First-principles data

CsRuIrAs2 [Cccm, no. 66]
functional: r²SCAN
theoretical band gap Eg: 0.00 eV

zirconium titanate [Pnc2, no. 30]
functional: DD-r2SCANH with spin-orbit coupling
theoretical band gap Eg: 5.26 eV
lab value: ZrTiO4 (alloy, Pbcn): band gap 3.65 eV (diffuse reflectance at room temperature)

NiGeS [P213, no. 198]
functional: HSE06
theoretical band gap Eg: 0.25 eV

SrZnSbF [P4/nmm, no. 129]
functional: r2SCAN+rVV10
theoretical band gap Eg: 0.17 eV

LaBiO2S [P3m1]
functional: r²SCAN
theoretical band gap Eg: 2.93 eV

K2AgAsCl6 [Fm-3m, no. 225]
functional: HSE06
theoretical band gap Eg: 2.11 eV

scandium oxyhydroxide [R3m, no. 160]
functional: r2SCAN+rVV10
theoretical band gap Eg: 5.30 eV

Ca4Mg3H14 [P-62m, no. 189]
functional: HSE06
theoretical band gap Eg: 4.20 eV

Rb2HfF6 [P-3m1]
functional: HSE06
theoretical band gap Eg: 9.29 eV

HfTaH4 [I41/amd, no. 141]
functional: r²SCAN
theoretical band gap Eg: 0.00 eV

NaZrMnH6 [P4/nmm, no. 129]
functional: DD-r2SCANH with spin-orbit coupling
theoretical band gap Eg: 3.08 eV

tellurium dioxide [P21/c, no. 14]
functional: r²SCAN
theoretical band gap Eg: 2.76 eV
lab value: TeO2 (α, P41212): optical gap 3.75 eV

lithium hydrosulfide [Cc, no. 9]
functional: GW (G₀W₀@r2SCAN)
theoretical band gap Eg: 6.30 eV

PbMnTeI2 [P3m1]
functional: HSE06
theoretical band gap Eg: 2.09 eV

TaPt [P4/mmm, no. 123]
functional: r2SCAN+rVV10
theoretical band gap Eg: 0.00 eV
lab value: TaPt (phase not stated): band gap 0 eV (a metal, no gap)

YBiCI2 [P3m1]
functional: HSE06
theoretical band gap Eg: 1.94 eV

HfIrGe [P-62m]
functional: r²SCAN
theoretical band gap Eg: 0.00 eV
lab value: HfIrGe (Pnma): band gap 0 eV (a metal, no gap)

LiMgBN2 [I-4m2, no. 119]
functional: HSE06
theoretical band gap Eg: 3.83 eV

SeO2 [P42/mbc]
functional: HSE06
theoretical band gap Eg: 5.07 eV

CaNiGa2 [Cmcm, no. 63]
functional: PBEsol
theoretical band gap Eg: 0.00 eV

lanthanum iodide [P63/m, no. 176]
functional: DD-r2SCANH with spin-orbit coupling
theoretical band gap Eg: 3.53 eV
lab value: LaI3 (Cmcm): band gap 3.3 eV

CuIn2Se3I [P1]
functional: HSE06
theoretical band gap Eg: 1.55 eV

BaCdSb2 [I4/mmm, no. 139]
functional: HSE06
theoretical band gap Eg: 0.00 eV

ZnSnS2 [Pnma, no. 62]
functional: HSE06
theoretical band gap Eg: 2.23 eV